Within HSEsol, GeSe2 [Pa-3] is found to have a calculated bandgap of 0.00 eV. Measurements on GeSe2 (amorphous) find an optical gap of 2.1 eV (298 K).
CaF6Mn [P312, #149] was studied in HSE06, where its net magnetization equals 0.38 μB per atom.
manganese sulfide (MnS) [I-4m2, #119] was studied in PBEsol, where its polycrystalline transverse sound velocity equals 1.930 km/s and its θD from elastic constants equals 242.3 K. Experiment gives MnS (Fm-3m) a Debye temperature of 299 K (diffraction, divalent-ion scattering factors, X-ray Debye-Waller factors).
Cu3Se2 [Cmcm, #63] was studied in PET-OMat-S (machine-learned potential) (remark: without LO-TO splitting), where its top zone-centre optical mode equals 193 1/cm.
Within PBEsol+SOC, S3Se3V2Zn2 [Pm, #6] is found to have a calculated bandgap of 0.00 eV.
Within r²SCAN, FeGe2F6 [P-1] is found to have a maximum local spin moment of 3.712 Bohr magnetons.
Within HSE06+D3, alpha-carbon tetrafluoride [C2/c, #15] (at 4 GPa) (remark: doubtful: the pseudopotential, basis or grid may have caused an error) is found to have a lattice parameter a of 7.951 Å, a length of lattice vector b of 3.931 Å, a unit cell dimension c of 7.641 Å, a crystal density of 2.788 g/cc and a change in cell volume of -20.68 %. Experiment gives CF4 (C2/c) a = 8.435, b = 4.32, c = 8.48 Å (diffraction, on the paper's own axes).
Within LDA, strontium peroxide (SrO2) [Pa-3, #205] is found to have a calculated minimum direct energy gap of 3.070 eV.
Ge3La4Li4Si [C2, #5] was studied in r²SCAN, where its lowest optical-branch frequency at the BZ center (negative for an imaginary mode) equals 40.80 1/cm.
Within r²SCAN, B2InN3 [P63/m, #176] is found to have a directional harmonic mean hole mass ⟨1/mh*⟩⁻¹ of 1.659 m₀.
AlMg2Pd [P63/mmc, #194] was studied in EAM (force field), where its elastic modulus C44 equals 18.89 GPa, its Poisson's ratio (Voigt–Reuss–Hill average) equals 0.367, its aggregate compressional wave velocity VP equals 4.760 km/s, its polycrystalline transverse sound velocity equals 2.183 km/s and its θD from elastic constants equals 269.5 K.
Within MACE-MPA-0 (machine-learned potential), CuIr4Ni3 [Pmm2, #25] is found to have a configurational energy (Fmm2 ordering taken as zero) of 2.493 meV per atom.
MnFe3Co2Pt4 [Pmm2] (on the lattice of MnFe3Co2Ni4) was studied in HSE03, where its calculated bandgap equals 0.00 eV.
Within PET-OMAD-S (machine-learned potential), C6N6Na2Pt [P-31m, #162] (+0.5% biaxial strain in the (0001) plane) is found to have a strain energy of 0.047 meV per atom and an average in-plane stress (σxx + σyy)/2 (tensile > 0) of 0.095 GPa.
Within PBEsol, PdF2-type NiF2 [Pa-3] (spins parallel) is found to have a maximum local spin moment of 1.694 Bohr magnetons. As measured, NiF2 (tetragonal, P42/mnm) has an ordered moment of 2 μB (for Ni, 23 K).
Within PBEsol, CuS3TiTl [P21/m, #11] is found to have a ΔEf of -0.89 eV atom⁻¹.